{"compound": "Zn2PN3", "space_group": "Cmc21, orthorhombic", "system": "on the r2SCAN structure", "method": "evGW0", "calculated direct band gap [eV]": 5.50}
{"compound": "CdI2-type CoBr2", "system": "on the r2SCAN+U+rVV10 structure", "method": "G0W0 from r2SCAN", "calculated direct band gap [eV]": 2.97, "experimental value": "CoBr2 (P-3m1): band gap 3.0 eV (film, 1 layer, scanning tunnelling spectroscopy)"}
{"compound": "SbO2", "space_group": "Pna21, orthorhombic", "method": "HSE06, corrected for spin-orbit coupling", "calculated direct band gap [eV]": 3.35, "experimental value": "band gap 3.26 eV (powder, UV-vis absorption at room temperature)"}
{"compound": "half-Heusler HoNiSb", "system": "on the r2SCAN structure", "method": "DD-r2SCANH", "remark": "4f levels left out", "calculated direct band gap [eV]": 1.52}
{"compound": "Na2Be4(B2O5)(BO3)2", "space_group": "P1", "method": "revPBE+D3", "calculated direct band gap [eV]": 5.29}
{"compound": "AgAlTe2", "space_group": "I-42d", "method": "rev-vdW-DF2", "calculated direct band gap [eV]": 1.02, "experimental value": "band gap 2.27 eV (chalcopyrite, 300 K)"}
{"compound": "BeI2", "space_group": "I41/acd, tetragonal", "method": "PBEsol", "calculated direct band gap [eV]": 3.95}
{"compound": "Pd3P2S8", "space_group": "P-3m1, trigonal", "system": "on the r2SCAN+rVV10 structure", "method": "CAM-B3LYP", "calculated direct band gap [eV]": 5.68}
{"compound": "rock-salt CaSe", "space_group": "Fm-3m", "method": "BLYP", "calculated direct band gap [eV]": 3.11, "experimental value": "smallest direct gap 4.9 eV (NaCl type, single crystal, 2 K, direct gap at X point)"}
{"compound": "chalcopyrite CdSiAs2", "space_group": "I-42d, tetragonal", "system": "on the r2SCAN structure", "method": "an optimally tuned hybrid with spin-orbit coupling", "calculated direct band gap [eV]": 1.41, "experimental value": "band gap 1.55 eV (chalcopyrite, 298 K, direct)"}
{"compound": "SnGeS3", "space_group": "P21/c", "method": "HSE06", "calculated direct band gap [eV]": 2.50, "experimental value": "band gap 2.23 eV"}
{"compound": "ThOTe", "space_group": "P4/nmm, tetragonal", "system": "on the r2SCAN structure", "method": "HSE06 with spin-orbit coupling", "remark": "it relaxed far from the starting structure", "calculated direct band gap [eV]": 1.06, "experimental value": "optical gap 1.45 eV (at an unstated temperature, by optical absorption, on a single crystal)"}
{"compound": "TlInP2Se6", "space_group": "P-1, triclinic", "system": "on the r2SCAN+rVV10 structure", "method": "DD-r2SCANH with spin-orbit coupling", "calculated direct band gap [eV]": 2.52}
{"compound": "CdI2-type MnI2", "system": "on the r2SCAN+U+rVV10 structure", "method": "B3LYP", "remark": "it relaxed far from the starting structure", "calculated direct band gap [eV]": 3.56, "experimental value": "MnI2 (P-3m1): band gap 4.4 eV (film, 1 layer, scanning tunnelling microscopy and spectroscopy)"}
{"compound": "Ruddlesden–Popper Sr3Ti2O7", "space_group": "I4/mmm, tetragonal", "system": "on the r2SCAN structure", "method": "an optimally tuned hybrid with spin-orbit coupling", "calculated direct band gap [eV]": 4.18}
{"compound": "RbPSe6", "space_group": "Pca21, orthorhombic", "method": "r2SCAN0", "calculated direct band gap [eV]": 3.68}
{"compound": "CaMgSi2O6 diopside", "method": "B3LYP", "calculated direct band gap [eV]": 7.21}
{"compound": "CuCd(SeO3)2", "space_group": "P21/c, monoclinic", "method": "PBE0", "calculated direct band gap [eV]": 4.79}
{"compound": "Na2Zn3(SeO3)4", "space_group": "C2/c, monoclinic", "system": "on the r2SCAN structure", "method": "DD-r2SCANH with spin-orbit coupling", "calculated direct band gap [eV]": 6.86}
{"compound": "orthorhombic α-CuSCN", "method": "PBE+D3", "calculated direct band gap [eV]": 2.41, "experimental value": "CuSCN (rhombohedral beta-CuSCN, R3m): smallest direct gap 3.84 eV (film, UV-vis absorption)"}
{"compound": "K2ZnSn2Se6", "space_group": "P4/ncc", "method": "r2SCAN+D4", "calculated direct band gap [eV]": 1.97}
{"compound": "Cs2Cd3Te4", "space_group": "Ibam, orthorhombic", "method": "HSE06", "calculated direct band gap [eV]": 2.46, "experimental value": "band gap 2.45 eV (direct)"}
{"compound": "OsO2", "space_group": "P42/mnm", "method": "PBE0", "calculated direct band gap [eV]": 1.31}
{"compound": "chalcopyrite LiGaTe2", "method": "r²SCAN", "calculated direct band gap [eV]": 2.15, "experimental value": "band gap 2.31 eV (chalcopyrite)"}